DFT (PBEsol) predicts that MoW3O12 (P4/mmm, #123) (-1% strain applied along the [001] axis) has a volume of 14 Å^3/atom. DFT (PBE) gives Al2Li2SiGe3O12 (P1, #1) a formation energy of -2.3 eV per atom. Stillinger-Weber (force field) predicts that cubic CdTe (+1.6% strain applied along the [001] axis) has a minimum optical phonon frequency ω_min at the Γ point (imaginary modes negative) of 167.9 cm-1. rev-vdW-DF2 gives MoBr6 (Im-3m, #229) a computed minimum direct band gap of 0.849 eV. r2SCAN meta-GGA predicts that a freestanding sheet of Bi3SbTe6 has an E_vac − E_CBM of 4.3 eV. DFT (PBE) predicts that CrC (Fm-3m) has a magnetization M of 0.7 μB/atom. r2SCAN meta-GGA predicts that Sn4SSe2Te (Pmmm) (+2.25% shear strain between [001] and [010]) has a mean nearest-neighbour (NN) spacing of 2.960 Å, a shortest S–X distance (X in the first shell) of 2.892 Å and a maximum distance from S to its first-shell neighbors of 3.048 Å. DFT-LDA predicts that 6H-ZnS (initial space group P63mc, form 2) has a volume of 19 Å^3/atom. Experiment gives ZnS (16-layer polytype, P63mc) a volume of 19.78 Å³/atom (diffraction). DFT (PBE) predicts that Sn3Sr2BaO9 (P-3m1, #164) has a calculated density of 6.385 g cm⁻³, a mean nearest-neighbour (NN) spacing of 2.223 Å, a lattice parameter a of 5.842 Å, a c-axis lattice parameter of 7.150 Å and an average nearest-neighbor distance at the 6-coordinate Sn site of 2.065 Å. PET-OMat-S (machine-learned potential) gives SnGe2Si3N8 (Pm) (-1% uniaxial strain along [010]) a volume of 12 Å^3/atom. DFT (PBE) predicts that CuZn4 (C2/m) has a shortest Cu–X distance (X in the first shell) of 2.576 Å and a maximum distance from Cu to its first-shell neighbors of 2.738 Å. DFT (PBEsol) gives MnP-type NiGe (-2.25% strain applied along the [100] axis) an electronic DOS in a window of about ±0.2 eV centered on the Fermi energy of 0.304 states/eV per atom, an energy difference ΔE with respect to the unstrained lattice of 3.434 meV/atom and a longitudinal stress in uniaxial tension (+) or compression (−) of -3.261 GPa. PBE+D3(BJ) gives SnCdO2 (P4mm, #99) (remark: doubtful) a volume of 17 Å^3/atom. PET-OMat-S (machine-learned potential) gives SnPdCu (I4/mmm, #139) a Hill shear modulus of 34.63 GPa, a polycrystalline Young's modulus (Hill) of 93.46 GPa, an elastic constant C11 of 137.5 GPa, an elastic constant C12 of 87.94 GPa, an elastic constant C13 of 87.14 GPa and an elastic constant C33 of 132.1 GPa. DFT (PBEsol) predicts that MgPb5Se3Te3 (P3m1) has a direction-averaged hole mass m_h (harmonic mean) of 0.528 m0. rSCAN predicts that AgLaO3 (Pm-3m, #221) (external pressure of 15 GPa) has a volume of 12 Å^3/atom.